Calculated properties

Compound & Space group & System & Functional & Remark & Result & observed \\
\hline
cobalt & I4/mmm & - & EAM (force field) & doubtful: it relaxed to a cell whose proportions differ from the given one's by over 8% & isotropic shear modulus μ (Hill approximation) 55.39 GPa; isotropic Young's modulus in the Voigt–Reuss–Hill (VRH) scheme 152.3 GPa; Poisson's ratio (Voigt–Reuss–Hill average) 0.375 & Co (hcp, P63/mmc): shear modulus 76.4 GPa, Young's modulus 200 GPa; Co (α (hexagonal), P63/mmc): Poisson's ratio 0.32 \\
spinel silicon nitride & - & - & DFT (PBE) & - & isotropic shear modulus μ (Hill approximation) 248.6 GPa; isotropic Young's modulus in the Voigt–Reuss–Hill (VRH) scheme 581.5 GPa; C$_{11}$ 513.9 GPa; C$_{12}$ 182.9 GPa; C$_{44}$ 326.6 GPa & shear modulus 148 GPa (γ, spinel, nanoindentation), Young's modulus 583.8 GPa (cubic spinel (gamma), ceramic, Brillouin scattering) \\
NbCrCN & P3m1 & - & MACE-MPA-0 (machine-learned potential) & - & isotropic shear modulus μ (Hill approximation) 114.0 GPa; isotropic Young's modulus in the Voigt–Reuss–Hill (VRH) scheme 296.8 GPa; C$_{11}$ 376.7 GPa; C$_{12}$ 144.6 GPa; C$_{13}$ 196.8 GPa; C$_{33}$ 437.2 GPa & - \\
In$_2$AlAs$_3$ (indium aluminum arsenide) & P3m1 & - & DFT (r2SCAN) & - & isotropic shear modulus μ (Hill approximation) 33.39 GPa; isotropic Young's modulus in the Voigt–Reuss–Hill (VRH) scheme 85.26 GPa; C$_{11}$ 114.2 GPa; C$_{12}$ 41.24 GPa; C$_{13}$ 34.26 GPa & - \\
yttrium orthoaluminate & C2/m & - & MACE-MPA-0+D3(BJ) (machine-learned potential) & - & isotropic shear modulus μ (Hill approximation) 75.12 GPa; isotropic Young's modulus in the Voigt–Reuss–Hill (VRH) scheme 195.6 GPa; Poisson's ratio (Voigt–Reuss–Hill average) 0.302; polycrystalline longitudinal sound velocity 7.382 km/s; S-wave velocity of the polycrystalline material 3.932 km/s; θ$_D$ from the mean sound velocity 584.5 K & YAlO3 (perovskite structure, Pnma): longitudinal speed of sound 8.12 km/s (polycrystal), transverse speed of sound 4.57 km/s (polycrystal) \\
quartz (silica) & P3$_2$21 & - & DFT (PBE) & - & isotropic shear modulus μ (Hill approximation) 42.21 GPa; isotropic Young's modulus in the Voigt–Reuss–Hill (VRH) scheme 87.41 GPa; structural energy difference relative to the P41212 form 7.68 meV per atom & shear modulus 44.1 GPa (single crystal, Hill average of measured single-crystal constants), Young's modulus 76 GPa (quartz, single crystal, whisker, tensile along whisker axis) \\
CaNaO2 & P4/mmm & - & SevenNet-0 (machine-learned potential) & - & isotropic shear modulus μ (Hill approximation) 33.67 GPa; isotropic Young's modulus in the Voigt–Reuss–Hill (VRH) scheme 87.35 GPa; C$_{11}$ 116.9 GPa; C$_{12}$ 56.50 GPa; C$_{13}$ 38.45 GPa; C$_{33}$ 145.1 GPa & - \\
Ba$_2$TiPbO$_6$ (barium titanium lead oxide) & P4/mmm & - & SevenNet-0 (machine-learned potential) & - & isotropic shear modulus μ (Hill approximation) 75.74 GPa; isotropic Young's modulus in the Voigt–Reuss–Hill (VRH) scheme 187.2 GPa; C$_{11}$ 218.0 GPa; C$_{12}$ 65.16 GPa; C$_{13}$ 66.48 GPa; C$_{33}$ 232.4 GPa & - \\
rock-salt SrTe & Fm-3m & - & DFT (LDA) & - & isotropic shear modulus μ (Hill approximation) 23.45 GPa; isotropic Young's modulus in the Voigt–Reuss–Hill (VRH) scheme 58.66 GPa; C$_{11}$ 95.94 GPa; C$_{12}$ 10.89 GPa; C$_{44}$ 15.38 GPa & - \\
Fe-Co-Pt compound Fe$_6$CoPt & Amm2 & - & EAM (force field) & - & isotropic shear modulus μ (Hill approximation) 85.14 GPa; isotropic Young's modulus in the Voigt–Reuss–Hill (VRH) scheme 225.0 GPa; Poisson's ratio (Voigt–Reuss–Hill average) 0.322; polycrystalline longitudinal sound velocity 5.516 km/s; S-wave velocity of the polycrystalline material 2.829 km/s; θ$_D$ from the mean sound velocity 418.0 K & - \\
Pt-Sn compound PtSn$_2$ & Fm$\bar{3}$m & on the lattice of PtGa2 & PET-MAD-S 1.6 (machine-learned potential) & - & isotropic shear modulus μ (Hill approximation) 46.42 GPa; isotropic Young's modulus in the Voigt–Reuss–Hill (VRH) scheme 133.4 GPa; C$_{11}$ 437.7 GPa; C$_{12}$ 314.3 GPa; C$_{44}$ 38.33 GPa; Poisson's ratio (Voigt–Reuss–Hill average) 0.437 & - \\
ScBiAlInO6 & R3 & - & SevenNet-0 (machine-learned potential) & - & isotropic shear modulus μ (Hill approximation) 52.12 GPa; isotropic Young's modulus in the Voigt–Reuss–Hill (VRH) scheme 136.3 GPa; C$_{11}$ 229.4 GPa; C$_{12}$ 96.69 GPa; C$_{13}$ 61.61 GPa; C$_{33}$ 181.1 GPa & - \\
silicon & - & - & SCC-DFTB (tight binding) & - & isotropic shear modulus μ (Hill approximation) 61.96 GPa; isotropic Young's modulus in the Voigt–Reuss–Hill (VRH) scheme 153.4 GPa; structural energy difference relative to the Cmcm form -129.1 meV per atom; Poisson's ratio (Voigt–Reuss–Hill average) 0.238; estimated Vickers hardness (empirical correlation) 9.355 GPa & shear modulus 66.2 GPa, Young's modulus 163 GPa, Poisson's ratio 0.22 (298 K), microindentation hardness 1150 kgf/mm² \\
In$_3$GaAlSb$_5$ (indium gallium aluminum antimonide) & Cm & - & PET-MAD-S 1.6+D3(BJ) (machine-learned potential) & - & isotropic shear modulus μ (Hill approximation) 23.19 GPa; isotropic Young's modulus in the Voigt–Reuss–Hill (VRH) scheme 59.63 GPa; Poisson's ratio (Voigt–Reuss–Hill average) 0.286; estimated Vickers hardness (empirical correlation) 3.501 GPa; polycrystalline longitudinal sound velocity 3.767 km/s; S-wave velocity of the polycrystalline material 2.063 km/s & - \\
GaAlPSb & P3m1 & - & DFT (LDA) & - & isotropic shear modulus μ (Hill approximation) 38.35 GPa; isotropic Young's modulus in the Voigt–Reuss–Hill (VRH) scheme 97.18 GPa; C$_{11}$ 128.2 GPa; C$_{12}$ 46.27 GPa; C$_{13}$ 32.41 GPa & - \\
Nb-Mo-W-Fe compound Nb$_2$MoWFe$_8$ & P3m1 & - & PET-OMat-S (machine-learned potential) & - & isotropic shear modulus μ (Hill approximation) 87.19 GPa; isotropic Young's modulus in the Voigt–Reuss–Hill (VRH) scheme 220.6 GPa; C$_{11}$ 278.7 GPa; C$_{12}$ 90.81 GPa; C$_{13}$ 96.93 GPa; C$_{33}$ 281.6 GPa & - \\
Ca$_3$MgO$_4$ (calcium magnesium oxide) & P4/mmm & - & DFT (r2SCAN) & - & isotropic shear modulus μ (Hill approximation) 86.65 GPa; isotropic Young's modulus in the Voigt–Reuss–Hill (VRH) scheme 210.2 GPa; C$_{11}$ 235.2 GPa; C$_{12}$ 65.19 GPa; C$_{13}$ 64.02 GPa & - \\
ordered InAs$_{0.75}$P$_{0.25}$ & P$\bar{4}$3m & - & MACE-MPA-0 (machine-learned potential) & - & isotropic shear modulus μ (Hill approximation) 22.53 GPa; isotropic Young's modulus in the Voigt–Reuss–Hill (VRH) scheme 59.68 GPa; C$_{11}$ 74.22 GPa; C$_{12}$ 48.02 GPa; C$_{44}$ 32.38 GPa; Poisson's ratio (Voigt–Reuss–Hill average) 0.325 & - \\
Sc2In2AlN5 & Cm & - & DFT (PBEsol) & - & isotropic shear modulus μ (Hill approximation) 119.8 GPa; isotropic Young's modulus in the Voigt–Reuss–Hill (VRH) scheme 299.5 GPa; Poisson's ratio (Voigt–Reuss–Hill average) 0.251; polycrystalline longitudinal sound velocity 7.627 km/s; S-wave velocity of the polycrystalline material 4.399 km/s & - \\
Ag-Cu-Al compound Ag$_2$CuAl$_9$ & P4/mmm & - & PET-OMat-S (machine-learned potential) & - & isotropic shear modulus μ (Hill approximation) 7.03 GPa; isotropic Young's modulus in the Voigt–Reuss–Hill (VRH) scheme 20.48 GPa; C$_{11}$ 100.0 GPa; C$_{12}$ 64.68 GPa; C$_{13}$ 67.15 GPa; C$_{33}$ 104.1 GPa & - \\
CdHgCa$_2$S$_4$ (cadmium mercury calcium sulfide) & P3m1 & - & MACE-MPA-0 (machine-learned potential) & - & isotropic shear modulus μ (Hill approximation) 7.32 GPa; isotropic Young's modulus in the Voigt–Reuss–Hill (VRH) scheme 20.71 GPa; C$_{11}$ 55.63 GPa; C$_{12}$ 35.35 GPa; C$_{13}$ 30.57 GPa; C$_{33}$ 57.57 GPa & - \\
1T-hafnium disulfide & - & - & rev-vdW-DF2 & - & isotropic shear modulus μ (Hill approximation) 28.48 GPa; isotropic Young's modulus in the Voigt–Reuss–Hill (VRH) scheme 69.36 GPa; C$_{11}$ 148.5 GPa; C$_{12}$ 27.78 GPa; C$_{13}$ 10.08 GPa & - \\
Si$_3$Ge$_8$C & Pm & - & PET-OMat-S (machine-learned potential) & - & isotropic shear modulus μ (Hill approximation) 48.37 GPa; isotropic Young's modulus in the Voigt–Reuss–Hill (VRH) scheme 118.6 GPa; Poisson's ratio (Voigt–Reuss–Hill average) 0.226; estimated Vickers hardness (empirical correlation) 7.304 GPa; polycrystalline longitudinal sound velocity 5.472 km/s; S-wave velocity of the polycrystalline material 3.254 km/s & - \\
InGa2Al3P6 & P31m & - & MACE-MPA-0 (machine-learned potential) & - & isotropic shear modulus μ (Hill approximation) 41.68 GPa; isotropic Young's modulus in the Voigt–Reuss–Hill (VRH) scheme 107.6 GPa; C$_{11}$ 143.6 GPa; C$_{12}$ 65.02 GPa; C$_{13}$ 45.76 GPa; C$_{33}$ 173.0 GPa & - \\